We ran r2SCAN on a (11-20) slab of IrMg3O6 (space group No. 148) (terminated by O over Mg, from the bulk band edges) and found that its electron affinity (EA) is 5.54 eV.

We ran r2SCAN+U on the (10-10) surface of BaCaFe4O8 (space group P-31m) (ending in BaCaO2 over Fe2O3, from the bulk band edges) and found that its electron affinity (EA) is 1.49 eV.

When a (110) slab of AuNaO2 (space group No. 63) (terminated by Na over 2 O, from the bulk band edges) is calculated with HSE06, the electron affinity (EA) is 2.87 eV.

When a (11-20) slab of VSiF6 (space group No. 148) (terminated by F over F and F, from the bulk band edges) is calculated with r2SCAN+U, the electron affinity (EA) is 2.07 eV.

When the (11-1) surface of Li2SnSe3 (space group Cc) (ending in half a plane of Se over 2 Li, from the bulk band edges) is calculated with HSE06, the electron affinity (EA) is 3.89 eV.

When the (100) surface of orthorhombic CaHfO3 (space group Pnma) (ending in 2 O over CaO, from the bulk band edges) is calculated with HSE06, the electron affinity (EA) is 1.34 eV.

When a (110) slab of orthorhombic perovskite CuSeO3 (terminated by O over Se, O, O and 2 Cu, from the bulk band edges) is calculated with HSE06, the electron affinity (EA) is 4.52 eV.

When a (10-1) slab of Sb2AsS2 (space group No. 12) (terminated by S over Sb, from the bulk band edges) is calculated with r2SCAN+rVV10, the electron affinity (EA) is 4.79 eV.

When the (110) surface of CsNbB2O6 (space group Pmn21) (ending in B over 2 O, from the bulk band edges) is calculated with HSE06, the electron affinity (EA) is 2.34 eV.

We ran r2SCAN on the (0001) surface of LaTiSbO6 (space group P-31c) (ending in half a plane of La over 3 O, from the bulk band edges) and found that its electron affinity (EA) is 1.51 eV.

We ran r2SCAN+U on a (110) slab of WTiCrO6 (space group No. 102) (terminated by 3 O over Cr2Ti2W2O6, from the bulk band edges) and found that its electron affinity (EA) is 4.98 eV.

When a (010) slab of Zn3CdSe4 (space group No. 38) (terminated by Se over 2 Zn, from the bulk band edges) is calculated with HSE06, the electron affinity (EA) is 4.18 eV.

We ran r2SCAN+rVV10 on a (0001) slab of 1T-ZrSe2 (space group No. 164) (terminated by Se over Zr, from the bulk band edges) and found that its electron affinity (EA) is 5.30 eV. When ZrSe2 (P-3m1) is measured, the electron affinity is 5.02 eV ((001) face, photoemission threshold minus known band gap).

We ran r2SCAN on a (10-10) slab of hexagonal WSi2 (terminated by 2 Si over Si, from the bulk band edges) and found that its electron affinity (EA) is 4.33 eV.

When a (1-10) slab of Ag2AsPSe4 (space group No. 1) (terminated by Ag over Se, from the bulk band edges) is calculated with HSE06, the electron affinity (EA) is 3.75 eV.

We ran r2SCAN on the (10-11) surface of Na2GeTeO6 (space group P-31c) (ending in O over Na, from the bulk band edges) and found that its electron affinity (EA) is 3.43 eV.

When the (10-10) surface of Ba5V3O12F (space group P63/m) (ending in Ba over O, from the bulk band edges) is calculated with HSE06, the electron affinity (EA) is 1.11 eV.

When a (001) slab of AlZnAg2F7 weberite (terminated by F over 2 F, from the bulk band edges) is calculated with HSE06, the electron affinity (EA) is 4.31 eV.

We ran HSE06 on a (101) slab of ZnCuAgSiTe4 (space group No. 82) (terminated by half a layer of Zn over Te, from the bulk band edges) and found that its electron affinity (EA) is 4.35 eV.

We ran r2SCAN on a (100) slab of In2Zn5Ba3O11 (space group No. 216) (terminated by half a layer of Zn over Ba, from the bulk band edges) and found that its electron affinity (EA) is 1.63 eV.

When a (0001) slab of In2BaP2 (space group No. 194) (terminated by half a layer of Ba over P, from the bulk band edges) is calculated with HSE06 (remark: The ionisation energy lies outside the usual range, so it may be wrong), the electron affinity (EA) is 0.26 eV.

We ran HSE06 on a (11-1) slab of InCuSeS (space group No. 9) (terminated by Se over In, from the bulk band edges) and found that its electron affinity (EA) is 4.67 eV.

When a (100) slab of Y3LaSe6 (space group No. 11) (terminated by Se over Y, from the bulk band edges) is calculated with r2SCAN+rVV10, the electron affinity (EA) is 4.06 eV.

We ran HSE06 on the (201) surface of Mg2PdO4 (space group Cmmm) (ending in O over Mg2PdO2, from the bulk band edges) and found that its electron affinity (EA) is 3.67 eV.

When a (100) slab of SnTiO3 (space group No. 11) (terminated by Sn over O, from the bulk band edges) is calculated with r2SCAN+rVV10, the electron affinity (EA) is 3.08 eV.

We ran r2SCAN on a (010) slab of Ag2Te4O11 (space group No. 2) (terminated by half a layer of O over half a layer of O and O, from the bulk band edges) and found that its electron affinity (EA) is 5.57 eV.

When a (001) slab of GaNi2Ti2Sb (space group No. 122) (terminated by 2 Ni over Ti, from the bulk band edges) is calculated with r2SCAN, the electron affinity (EA) is 3.93 eV.

We ran r2SCAN on a (11-1) slab of Ni6Ba8N7 (space group No. 15) (terminated by Ni (out of BaNi) over half a layer of Ba, Ba (out of BaNi) and N, from the bulk band edges) and found that its electron affinity (EA) is 2.18 eV.

When a (10-10) slab of Zn3Sr4F14 (space group No. 189) (terminated by F over SrF, from the bulk band edges) is calculated with r2SCAN, the electron affinity (EA) is 2.46 eV.

When a (101) slab of CuNdSrS3 (space group No. 62) (terminated by Cu over S and S, from the bulk band edges) is calculated with HSE06 (remark: 4f levels left out), the electron affinity (EA) is 4.24 eV.

When a (011) slab of beta-BaP2O6 (terminated by BaO over PO2, from the bulk band edges) is calculated with HSE06, the electron affinity (EA) is -0.28 eV.

We ran HSE06 on a (10-14) slab of MoCrF6 (space group No. 148) (terminated by F over F and CrMoF2, from the bulk band edges) and found that its electron affinity (EA) is 3.69 eV.